We ran GGA-PBEsol on Sr4SbBiO [I4mm] and found that its calculated Eg is 0.91 eV.
We ran r²SCAN on TaWSi2C4 [P3m1] and found that its enthalpy of formation is 0.05 eV/atom.
We ran PET-OMat-S+D3(BJ) (machine-learned potential) on GaSeCl [P21/m] and found that its frequency of the lowest Γ-point optical mode (negative values denote imaginary frequencies) is 58.56 cm^-1.
We ran CHGNet 0.3.0+D3(BJ) (machine-learned potential) on HfZr4S3Se7 [No. 156] (+3% uniaxial strain along [11-20], other dimensions held) and found that its energy relative to the unstrained structure is 3.715 meV per atom and its uniaxial stress σ (positive in tension) is 1.622 GPa.
When K2BaMo2O8 [No. 166] (+2% uniaxial strain along [1-100]) is calculated with HSE, the calculated Eg is 5.98 eV.
We ran DD-r²SCANH on BaZnTe2O7 [No. 40] (-2% biaxial strain in the (001) plane) and found that its calculated minimum direct band gap is 4.846 eV.
When cubic boron arsenide [No. 216] is calculated with GGA-PBEsol, the enthalpy of formation is -0.02 eV/atom.
We ran BEEF-vdW on PdPtZn10 [C2/m] and found that its enthalpy of formation is -0.21 eV/atom.
We ran r²SCAN on Ti2Rh [I4/mmm] (-3% uniaxial strain along [001], other dimensions held) and found that its mean nearest-neighbour distance is 2.652 angstrom, its minimum first-shell distance around Ti is 2.652 angstrom and its longest Ti bond length in the first coordination shell is 3.213 angstrom.
We ran GGA-PBEsol on Sc3Ti3W2Zn4 [I4/mmm] and found that its magnetization M is 0.06 μ_B/atom.
When GaAlSb2 [Pmc21] is calculated with PET-MAD-S 1.6+D3(BJ) (machine-learned potential), the frequency of the lowest Γ-point optical mode (negative values denote imaginary frequencies) is 42.31 cm^-1, the mean phonon thermal conductivity κph at a temperature of 300 K is 38.13 W/mK and the average κL at 300 K (isotopically pure) is 38.86 W/mK.
As measured, unstrained GaP (F-43m) has a volume of 20.24 Å³/atom (diffraction). When wurtzite gallium phosphide (+1.5% biaxial strain in the (11-20) plane) is calculated with GGA-PBEsol, the atomic volume is 20.5 Å^3/atom.
We ran GGA-PBEsol on tetra-auricupride (AuCu) (remark: doubtful) and found that its mean Fermi velocity ⟨vF⟩ is 9.556 10⁵ m/s.
When Zr4O [No. 221] is calculated with HSE, the frequency of the lowest Γ-point optical mode (negative values denote imaginary frequencies) is 163.4 cm^-1.
We ran OFR2 on Ti2W [No. 63] and found that its enthalpy of formation is 0.12 eV/atom.
We ran HSE on TiAl3-type Pd3In [No. 139] (+1.5% uniaxial strain along [110]) and found that its calculated Eg is 0.00 eV.
When Sr2MgSb2 [No. 36] is calculated with GGA-PBEsol, the enthalpy of formation is -0.94 eV/atom.
When Ir3Ga2Al [No. 123] is calculated with r²SCAN, the average DOS within approximately ±0.2 eV of the Fermi level is 0.340 states/eV per atom, the GH is 75.38 GPa, the polycrystalline Young's modulus (Hill) is 205.2 GPa, the c11 is 328.9 GPa, the c12 is 201.8 GPa and the c13 is 209.8 GPa.
When BVO4 [No. 141] is calculated with GGA-PBEsol, the bulk modulus K is 274 GPa.
We ran r²SCAN+rVV10 on Ga4AlPAs4 [R3m] and found that its calculated Eg is 1.17 eV.
When K2CaSnO4 [P2/m] is calculated with r²SCAN, the ε∞ (isotropic average) is 3.337 and the polarization-averaged long-wavelength refractive index is 1.827.
We ran optPBE-vdW on Be2ZnCdTe4 [No. 6] and found that its conduction-band effective mass is 0.15 mₑ.
We ran HSE on ordered Si0.5Ge0.3Sn0.2 [No. 160] (at 4 GPa) and found that its atomic volume is 22.5 Å^3/atom.
We ran DFT-LDA on La3Au3SbAs2H3 [No. 146] and found that its atomic volume is 18.4 Å^3/atom.
When ordered Sc0.5Al0.5N [No. 156] is calculated with RS-DDH, the calculated Eg is 4.48 eV.
We ran GGA-PBEsol on SrSn2 [P-3m1] and found that its calculated Eg is 0.00 eV.
When Sc4Pd3PtBi4 [No. 215] (on the lattice of Gd4Pd3PtBi4) is calculated with r²SCAN, the frequency of the lowest Γ-point optical mode (negative values denote imaginary frequencies) is 58.92 cm^-1.
When In2Ga3Al2Sb7 [No. 160] is calculated with PET-MAD-S 1.6 (machine-learned potential), the c44 is 21.44 GPa, the polycrystalline Poisson's ratio ν (Hill average) is 0.275, the empirically predicted hardness HV is 3.739 GPa, the speed of sound (longitudinal, polycrystalline) is 3.925 km s⁻¹, the S-wave velocity of the polycrystalline material is 2.186 km s⁻¹ and the θD^el is 231.2 K.
When In2GaAlSbAs3 [No. 1] is calculated with GGA-PBEsol, the atomic volume is 26.7 Å^3/atom.
We ran r²SCAN on ordered Sn0.75Si0.25O2 [No. 148] and found that its frequency of the lowest Γ-point optical mode (negative values denote imaginary frequencies) is 99.92 cm^-1.
When NiPtO3 [No. 148] is calculated with r²SCAN, the atomic volume is 10.5 Å^3/atom.
When TiIrCo4 [No. 216] is calculated with GGA-PBEsol, the enthalpy of formation is -0.23 eV/atom.